First-principles data

Crystal; Space group; Case; Method; Remark; Result; measured
B4 MgSe; -; substitutional Sn on the Se site (Sn_{Se}), substituted fraction x = 1/24; HSE06; -; "theoretical widest DOS gap near the Fermi level EF 1.052 eV; theoretical E_LUMO − E_HOMO 0.821 eV; total spin magnetic moment of the cell 2 Bohr magnetons; largest local magnetic moment (spin contribution) 0.611 Bohr magnetons"; undoped MgSe (zinc blende, F-43m): band gap = 4.05 eV (300 K)
AgMnSe2 (11-20); R3m, no. 160; 3.7 Å thick film; PBEsol+DMFT; not the ground state; theoretical band gap Eg 0.00 eV; -
Sr2ZnO3 (001); C2/c, no. 15; 5.9 Å thick film; HSE06; -; conduction band minimum below the vacuum level 2.05 eV; -
Zn2Al7 (10-10); P-31m, no. 162; 12.7 Å thick film; r2SCAN; -; mean density of states in a window of roughly ±0.2 eV centred on EF 0.404 states/eV per atom; -
Mg6Ir2Ag (11-20); P-3m1, no. 164; 4.5 Å thick film; HISS; -; theoretical band gap Eg 0.00 eV; -
Sc2Rh3Ga (10-10); P-3m1, no. 164; 7.6 Å thick film; r2SCAN; -; surface energy σ 2.01 J m⁻²; -
LiAg3Cl4 (100); I-42m, no. 121; 5.8 Å thick film; HISS+SOC; -; conduction band minimum below the vacuum level 3.93 eV; -
Ba3SrNi2Bi2O12; P-4m2, no. 115; -; vdW-DF2; doubtful: it includes the strain energy of another functional's geometry; enthalpy of mixing ΔH_mix from the Fm-3m end members Ba2NiBiO6 and Sr2NiBiO6 1.813 meV atom⁻¹; -
Sr4MgZnSb2As2; Cm; -; PBEsol; -; me* 0.13 m₀; -
Rb2CaCl2I2 (100); I4/mmm, no. 139; 5.3 Å thick film; HSEsol; -; theoretical band gap Eg 4.99 eV; -
Zr4AuN3; P63/mmc, no. 194; neutral missing Au atom (v_{Au}), 48-atom cell, chemical potentials of the pure elements; PET-OMat-S (machine-learned potential); -; defect formation energy 1.52 eV; -
MoP; P3m1, no. 156; substitutional Mg on the Mo site (Mg_{Mo}), substituted fraction x = 1/18; r2SCAN; -; "lattice constant a 3.253 Å; lattice parameter c 3.181 Å; average nearest-neighbor distance at the 6-coordinate dopant site 2.535 Å; change in cell volume per atom 1.113 %"; -
Ti6O; Cmmm; -; PBEsol+DMFT; -; "largest long-lived d-shell local moment in the paramagnetic state 0.158 Bohr magnetons; largest unscreened (instantaneous) d-shell local moment 1.658 Bohr magnetons; mass enhancement m*/m 1.255"; -
Pt4Cu5Al (001); P-1, no. 2; 11.5 Å thick film; r2SCAN+SOC; doubtful: it includes the strain energy of another functional's geometry; surface energy σ 1.93 J m⁻²; -
Mg2Cd2ZnTe5; Cm, no. 8; -; r2SCAN; -; "lattice constant a 7.877 Å; unit-cell parameter b 4.547 Å; lattice parameter c 18.78 Å"; -
Nb5Se4 (110); I4/m, no. 87; 20.9 Å thick film; PBEsol; -; mean density of states in a window of roughly ±0.2 eV centred on EF 0.525 states/eV per atom; -
ScTi5Co6 (001); Immm, no. 71; 18.9 Å thick film; PBEsol; -; surface energy σ 2.19 J m⁻²; -
K10PdPtAg2O4; I4/mmm; -; HSE06; doubtful: it includes the strain energy of another functional's geometry; enthalpy of mixing ΔH_mix from the P4/mmm end members K5PtAgO2 and K5PdAgO2 0.180 meV atom⁻¹; -
Sr3Sn2O7; Cmcm; C substituting for O (site 1 of 4), 1 in 14; optPBE-vdW; -; "total spin magnetic moment of the cell 2 Bohr magnetons; largest local magnetic moment (spin contribution) 0.796 Bohr magnetons"; -
MgScZr (100); P4/nmm, no. 129; 8.0 Å thick film; HISS; -; work function Φ 3.23 eV; -
Ni2InGa2; -; (10-10) film, ≈11-Å-thick layer with the outermost Ga substituted by Zn, indices in the ordered crystal's lattice basis; r2SCAN-L; -; mean density of states in a window of roughly ±0.2 eV centred on EF 0.480 states/eV per atom; -
Al2NP; R3m; neutral P vacancy, 52-atom cell, from the pure elements; LDA; doubtful: it includes the strain energy of another functional's geometry; defect formation energy 1.19 eV; -
MnTe2; P-3m1; Fe substituting for Mn, 1 in 9; HSE06; doubtful: the k-mesh, or the interpolation on it, may be too coarse; total spin magnetic moment of the cell 26.24 Bohr magnetons; -
VSe2H; R3m, no. 160; sheet, number of layers: 1; HSE06+BSE; -; "electron–hole binding energy of the lowest direct excitonic state 0.554 eV; optical gap (lowest bright exciton) 2.015 eV"; -
K3BAs2; C2/c, no. 15; substitutional Te on the As site (Te_{As}), substituted fraction x = 1/8; PBEsol; -; substitutional energy 0.54 eV; -
Zr4IrPt; P4/mcc, no. 124; -; PET-MAD-S 1.6 (machine-learned potential); -; "elastic modulus C44 29.34 GPa; νH 0.386; polycrystalline longitudinal sound velocity 4.063 km s⁻¹; transverse sound velocity vt of the polycrystalline aggregate 1.754 km s⁻¹; Debye temperature from elastic constants 216.3 K"; -
EuCd2Sb2; P-3m1, no. 164; -; HSE06; doubtful; theoretical band gap Eg 0.29 eV; band gap = 0.52 eV (4 K, infrared transmission edge)
CsBr3; Pnma; (010) surface, 13.1 Å film; r2SCAN; -; theoretical band gap Eg 2.46 eV; -
CrAlF6 (11-20); R-3, no. 148; 7.4 Å thick film; PBEsol; -; surface energy σ 0.94 J m⁻²; -
HfPt2Cu; I4/mmm, no. 139; -; WC; -; "mean density of states in a window of roughly ±0.2 eV centred on EF 0.364 states/eV per atom; average Fermi velocity 5.851 10⁵ m/s"; -
YNiSn (10-10); P-62m, no. 189; 6.2 Å thick film; HSE06; -; theoretical band gap Eg 0.00 eV; -
Mg2Cd2STe3 (010); Cm, no. 8; 11.1 Å thick film; r2SCAN; -; theoretical band gap Eg 2.32 eV; -